DFT results

orthorhombic BaSrTi2O6 [Amm2], nitrogen on the oxygen site (site 4 of 4), 16.7% N-doped | LDA | calculated largest energy gap near the Fermi level 0.987 eV | calculated energy separation between the highest filled and lowest empty states 0.000 eV [observed: Ba0.5Sr0.5TiO3 (alloy, Pm-3m): optical gap = 3.96 eV (film)]
Ge3Si [C2/m], under +0.8% of biaxial strain in the (100) plane ({111} on the underlying cubic axes) | HSE06@PBE | calculated largest energy gap near the Fermi level 0.738 eV | calculated energy separation between the highest filled and lowest empty states 0.738 eV
trigonal ZrPCl [P3m1], selenium on the chlorine site, +2.4% biaxial strain in the (0001) plane, 1/9 doping | r²SCAN | calculated largest energy gap near the Fermi level 1.599 eV | calculated energy separation between the highest filled and lowest empty states 0.000 eV
rhombohedral TlBiS2 [R-3m], at a (0001) biaxial strain of +1.5% | HSE06 | calculated largest energy gap near the Fermi level 0.881 eV | calculated energy separation between the highest filled and lowest empty states 0.881 eV [observed: unstrained TlBiS2 (R-3m): band gap = 0.4 eV]
SnGeO4 [Pmn21], Bi substituting for Sn, 1 in 4 | rev-vdW-DF2 | calculated largest energy gap near the Fermi level 0.333 eV | calculated energy separation between the highest filled and lowest empty states 0.000 eV
orthorhombic Cd3HgS2Se2 [Pmm2], antimony on the sulfur site (next to 2 Cd and 2 Hg), 1 out of 8 | r²SCAN | calculated largest energy gap near the Fermi level 0.346 eV | calculated energy separation between the highest filled and lowest empty states 0.000 eV
MoTe2, sheet | HSE06@PBE | calculated largest energy gap near the Fermi level 1.703 eV | calculated energy separation between the highest filled and lowest empty states 1.703 eV
Pb2HfTiO6 [Pmm2], neutral Hf-on-Ti antisite, 40-atom cell | HSE06 | calculated largest energy gap near the Fermi level 3.402 eV | calculated energy separation between the highest filled and lowest empty states 3.402 eV
CsAgO [I4/mmm], neutral Cs-on-Ag antisite, 36-atom cell | GGA-PBE | calculated largest energy gap near the Fermi level 1.296 eV | calculated energy separation between the highest filled and lowest empty states 1.296 eV
Ba3HfTi2O9 [Pmm2] | HSE06 | calculated largest energy gap near the Fermi level 3.542 eV | calculated energy separation between the highest filled and lowest empty states 3.542 eV
half-Heusler ScPdSb [F-43m] | WC | calculated largest energy gap near the Fermi level 0.276 eV | calculated energy separation between the highest filled and lowest empty states 0.276 eV [observed: band gap = 0.23 eV]
trigonal Sn3GeS4Se4 [P-3m1] | HSE06 | calculated largest energy gap near the Fermi level 0.871 eV | calculated energy separation between the highest filled and lowest empty states 0.871 eV
rhombohedral FeF3 [R-3c], Cl substituting for F, 1 in 24 | HSE06 (remark: not the ground state) | calculated largest energy gap near the Fermi level 3.261 eV | calculated energy separation between the highest filled and lowest empty states 3.261 eV | net spin magnetisation per cell 40 μ_B | maximum local spin moment 4.412 μ_B
trigonal In2Ga2Se3Te [P3m1], sulfur on the selenium site (site 1 of 3), 1 out of 12 | HSE06@PBE | calculated largest energy gap near the Fermi level 0.788 eV | calculated energy separation between the highest filled and lowest empty states 0.788 eV
rhombohedral GeS [R3m], carbon on the germanium site, -3% biaxial strain in the (0001) plane, 1/16 doping | GGA-PBEsol (remark: doubtful: it relaxed to a cell whose proportions differ from the given one's by over 8%) | calculated largest energy gap near the Fermi level 0.258 eV | calculated energy separation between the highest filled and lowest empty states 0.078 eV [observed: undoped GeS (Pnma): band gap = 1.7 eV (approximate value)]
AlN, tin on the aluminum site, 1 out of 24 | r²SCAN | calculated largest energy gap near the Fermi level 3.397 eV | calculated energy separation between the highest filled and lowest empty states 0.255 eV [observed: undoped AlN (2H, P63mc): band gap = 6.2 eV (direct)]